First-principles data

Compound & Symmetry & System & Functional & Remark & Result & experiment \\
\hline
M-type TaLuO$_4$ & - & - & HISS & - & calculated widest gap near the Fermi level 6.557 eV; calculated gap between filled and empty levels 6.557 eV & - \\
ordered Ga$_{0.4}$Al$_{0.6}$N & #44 & cadmium substitutional on aluminum (CdAl) (site 2 of 2), 1 of 15 replaced & HISS & - & calculated widest gap near the Fermi level 3.623 eV; calculated gap between filled and empty levels 0.813 eV; net spin moment of the cell 1 μB; largest spin moment on one atom 0.464 μB & Ga0.4Al0.6N (alloy, wurtzite, P63mc): band gap = 4.72 eV (film, 295 K, optical transmission) \\
MnNaO$_4$ & #14 & rhenium substitutional on manganese (ReMn), 1 of 4 replaced & DFT-r2SCAN & - & calculated widest gap near the Fermi level 2.271 eV; calculated gap between filled and empty levels 2.271 eV & - \\
breathing pyrochlore Cr$_4$InCuS$_8$ & - & - & GAM & - & calculated widest gap near the Fermi level 0.543 eV; calculated gap between filled and empty levels 0.543 eV & - \\
Bi$_2$SO$_6$ & #15 & tellurium substitutional on sulfur (TeS), 1 of 4 replaced & DFT-HSE06 & - & calculated widest gap near the Fermi level 3.246 eV; calculated gap between filled and empty levels 3.246 eV & - \\
beta′-MoO$_3$ & #14 & silicon substitutional on molybdenum (SiMo) (4-fold site), 1 of 8 replaced & DFT-HSE06 & doubtful: the cell isn't fully relaxed & calculated widest gap near the Fermi level 2.604 eV; calculated gap between filled and empty levels 2.604 eV; net spin moment of the cell 2 μB; largest spin moment on one atom 0.763 μB & undoped MoO3 (Pnma): optical gap = 3.05 eV \\
BiYO$_2$F$_2$ & #115 & neutral yttrium antisite on the bismuth site (YBi), 24-atom supercell & DFT-HSE06 & - & calculated widest gap near the Fermi level 4.067 eV; calculated gap between filled and empty levels 4.067 eV & - \\
BiGa$_2$SbO$_8$ & #65 & - & HISS & doubtful & calculated widest gap near the Fermi level 2.632 eV & - \\
ordered In$_{0.25}$Al$_{0.75}$Te & #186 & silicon substitutional on aluminum (SiAl) (site 2 of 3), 1 of 18 replaced & rVV10 & doubtful & calculated widest gap near the Fermi level 0.200 eV & - \\
SnCa$_4$Te$_5$ & #139 & strontium substitutional on calcium (SrCa) (site 1 of 2), x_Sr = 5% & OFR2 & - & calculated widest gap near the Fermi level 0.832 eV; calculated gap between filled and empty levels 0.832 eV & - \\
CdHgTe2 & P3m1 & Sb substituting for Hg, 1 in 9 & DFT-HSE06 & - & calculated widest gap near the Fermi level 0.802 eV; calculated gap between filled and empty levels 0.000 eV & - \\
Mg2STe & I-42d & neutral Te-on-S antisite, 32-atom cell & DFT-HSE06 & - & calculated widest gap near the Fermi level 3.174 eV; calculated gap between filled and empty levels 3.174 eV & - \\
MgCdGe2P4 & I-4 & - & DFT-HSE06 & - & calculated widest gap near the Fermi level 2.184 eV; calculated gap between filled and empty levels 2.184 eV & - \\
Sn$_{12}$SrNa$_{10}$ & #217 & indium substitutional on tin (InSn), 1 of 24 replaced & DFT-r2SCAN & - & calculated widest gap near the Fermi level 0.753 eV; calculated gap between filled and empty levels 0.000 eV & - \\
YSr$_2$AsO$_6$ & #148 & - & DFT-HSE06 & - & calculated widest gap near the Fermi level 5.738 eV; calculated gap between filled and empty levels 5.738 eV & - \\
ordered Hf$_{0.25}$Zr$_{0.75}$SSe & #1 & - & DFT-r2SCAN & - & calculated widest gap near the Fermi level 0.820 eV; calculated gap between filled and empty levels 0.820 eV & - \\
HgCd$_2$SeTe$_2$ & #36 & - & DFT-HSE06 & - & calculated widest gap near the Fermi level 0.981 eV; calculated gap between filled and empty levels 0.981 eV & - \\
ordered In$_{0.5}$Ga$_{0.5}$P$_{0.5}$Sb$_{0.5}$ & #24 & neutral gallium antisite on the antimony site (GaSb), 32-atom supercell & DFT-HSE06 & - & calculated widest gap near the Fermi level 0.533 eV; calculated gap between filled and empty levels 0.000 eV & - \\
thortveitite-type In2Ge2O7 & C2/m & - & HSEsol & - & calculated widest gap near the Fermi level 3.767 eV; calculated gap between filled and empty levels 3.767 eV & band gap = 4.43 eV \\
RuI3 & - & Co substituting for Ru in a sheet, 1 in 8 & DFT-HSE06 & doubtful: the cell isn't fully relaxed & calculated widest gap near the Fermi level 1.356 eV; calculated gap between filled and empty levels 1.356 eV; net spin moment of the cell 5 μB; largest spin moment on one atom 0.841 μB & - \\
RhRb$_5$SeO$_2$ & #123 & neutral selenium vacancy (VSe), 36-atom supercell & SCAN0 & - & calculated widest gap near the Fermi level 1.916 eV; calculated gap between filled and empty levels 1.075 eV; net spin moment of the cell 8 μB; largest spin moment on one atom 1.507 μB & - \\
In2GaAl3Sb6 & Pm & neutral O interstitial, 24-atom cell & DFT-HSE06 & - & calculated widest gap near the Fermi level 1.135 eV; calculated gap between filled and empty levels 1.135 eV & - \\
Bi$_2$CaO$_6$ & #162 & lanthanum substitutional on calcium (LaCa), 1 of 6 replaced & N12 & - & calculated widest gap near the Fermi level 1.149 eV; calculated gap between filled and empty levels 0.000 eV & - \\
CdO & P3m1 & - & HISS & - & calculated widest gap near the Fermi level 1.826 eV; calculated gap between filled and empty levels 1.826 eV & CdO (phase not stated): band gap = 0.84 eV (100 K, indirect, thermoreflectance) \\